DFT results

tetragonal N$_2$SrTi (space group I$\bar{4}$2d, No. 122) by r²SCAN with independent particles and HSE06's gap => IPA optical dielectric constant 6.00, Abbe value 13.1, polarization anisotropy of the absorption onset 0.03 eV, maximum theoretical power conversion efficiency (PCE) of a solar absorber layer 500 nm thick 0.6 %, absorption coefficient at 589 nm 0.00 per μm
triclinic GeHg$_3$S$_4$Se (space group P1, No. 1) by r2SCAN => effective mass of electrons 0.18 mₑ
Tl4HfSe4 (space group C2/m) by r²SCAN+rVV10 => volume 28.3 Å^3/atom; vs expt.: Tl4HfSe4 (P-1): volume 28.61 Å³/atom (296 K, diffraction)
hexagonal C$_2$NbTi (space group P6$_3$/mmc, No. 194) by r2SCAN => formation enthalpy -0.78 eV/atom
hexagonal BBiHf$_2$ (space group P6$_3$/mmc, No. 194) by anisotropic Eliashberg theory in PBEsol => superconducting critical temperature T$_c$ (anisotropic Migdal–Eliashberg) 0.4 K
rhombohedral Po$_2$ScTl (space group R$\bar{3}$m, No. 166) by r²SCAN with spin-orbit coupling => r2SCAN+SOC band gap 0.00 eV
orthorhombic As$_2$Ca$_2$Hg (space group Cmc2$_1$, No. 36) by HSE06 => formation enthalpy -0.96 eV/atom
tetragonal P$_2$RaSn$_2$ (space group P4$_2$mc, No. 105), temperature: 300 by Boltzmann equation in PET-MAD, on a structure that the potential relaxed and DFT didn't => ratio of coherences' conductivity κ$_C$ to total lattice thermal conductivity at 300 K (Boltzmann equation, machine-learned force field) 13 %, relative contribution of four-phonon processes to the scattering of heat-carrying modes at 300 K, from the Boltzmann transport equation with a machine-learned potential 21 %, phonon MFP at 50% of cumulative κ$_L$ at 300 K from the Boltzmann transport equation with an MLIP 26.3 nm